{"formula": "(010) HfTi₂N₃ surface", "sg": "C2/c", "case": "t_film = 13.8 Å", "xc": "PET-OMat-S (machine-learned potential)", "surface energy γ [J/m²]": 2.4}
{"formula": "Al₄P₃As", "sg": "R3m", "case": "Te_P (site 2 of 3), 1/12 substitution", "xc": "DFT-LDA", "remark": "doubtful", "net spin magnetic moment per cell [Bohr magnetons]": 0.000, "largest atomic spin magnetic moment [Bohr magnetons]": 0.000}
{"formula": "hcp Cu", "sg": "P63/mmc", "case": "(0001) surface, 4.1 Å film", "measured": "bulk Cu (Fm-3m): band gap = 0 eV (a metal, no gap)", "xc": "MS2", "theoretical E_gap [eV]": 0.0}
{"formula": "(112̄0) Hf₂CN surface", "sg": "R3̄m", "case": "t_film = 6.4 Å", "xc": "r2SCAN meta-GGA", "density of states within about 0.2 eV of the Fermi energy [states/eV per atom]": 0.333}
{"formula": "(101̄0) Pd₃PtTe₄ surface", "sg": "P3̄m1", "case": "t_film = 7.2 Å", "xc": "GGA-PBE", "density of states within about 0.2 eV of the Fermi energy [states/eV per atom]": 0.483}
{"formula": "TiMoS₄", "sg": "P6̄m2", "case": "Se_S (next to 3 Mo), 1/16 substitution", "xc": "GFN1-xTB (tight binding)", "remark": "doubtful: it relaxed to a cell whose proportions differ from the given one's by over 8%", "density of states within about 0.4 eV of the Fermi energy [states/eV per atom]": 0.415}
{"formula": "WMo₆", "sg": "C2/m", "xc": "GGA-PBE", "atomic volume [Å³/atom]": 16}
{"formula": "InGa₂As₂Sb", "sg": "P3m1", "case": "neutral Sb_In, 24-atom simulation cell, with respect to the elemental phases", "xc": "PBE+D3(BJ)", "remark": "doubtful: it includes the strain energy of another functional's geometry", "E_f [eV]": 1.8}
{"formula": "MgPd₃N₃F₃", "sg": "Pm", "xc": "GGA-PBE", "average Pd nearest-neighbor distance [angstrom]": 1.910}
{"formula": "TaW", "sg": "Cmmm", "case": "Mo_W, 6.25% Mo substitution", "xc": "GGA-PBE", "density of states within about 0.4 eV of the Fermi energy [states/eV per atom]": 0.725}
{"formula": "Ge₃N₄", "sg": "P31c", "case": "S_N (site 3 of 4), 1/16 substitution", "xc": "r2SCAN meta-GGA", "net spin magnetic moment per cell [Bohr magnetons]": 0.999, "largest atomic spin magnetic moment [Bohr magnetons]": 0.271}
{"formula": "Ta₃NbC₄", "sg": "Cmmm", "xc": "optB88-vdW", "density of states within about 0.4 eV of the Fermi energy [states/eV per atom]": 0.327}
{"formula": "(112̄0) Al₂NP surface", "sg": "R3m", "case": "t_film = 6.9 Å", "xc": "GGA-PBE", "remark": "doubtful: it includes the strain energy of another functional's geometry", "surface energy γ [J/m²]": 0.4}
{"formula": "CsRb", "case": "(010) film, about 13 Å thick (on the ordered crystal's own axes), with K for the outermost Cs", "xc": "GGA-PBEsol", "average distance from each atom to its closest neighbor [angstrom]": 4.829, "distance between the outermost atomic planes [angstrom]": 8.212, "nearest-neighbour distance from a substitution site to the rest of the slab [angstrom]": 4.736}
{"formula": "La₃YO₆", "sg": "Pm", "case": "F_O (site 6 of 6), 16.7% F substitution", "xc": "r2SCAN meta-GGA", "remark": "doubtful: the result may have an error that comes from the set-up or the analysis", "mean distance between the dopant and its 12 nearest neighbours [angstrom]": 2.880}
{"formula": "Na₂ZnTaO₄", "sg": "P6̄m2", "xc": "r2SCAN meta-GGA", "a-axis length [angstrom]": 3.517, "c-axis length [angstrom]": 10.25}